First-principles data

| Crystal | Space group | System | Method | Computed bandgap energy [eV] | measured |
|---|---|---|---|---|---|
| TiTe2 | P63mc | +4.5% biaxial strain in the (0001) plane | N12-SX | 0.00 | unstrained TiTe2 (P-3m1): band gap 0 eV (metallic, no gap) |
| hexagonal baria | P6₃/mmc, hexagonal | starting prototype: wurtzite | BLYP | 2.32 | BaO (rocksalt, Fm-3m): band gap 4.0 eV |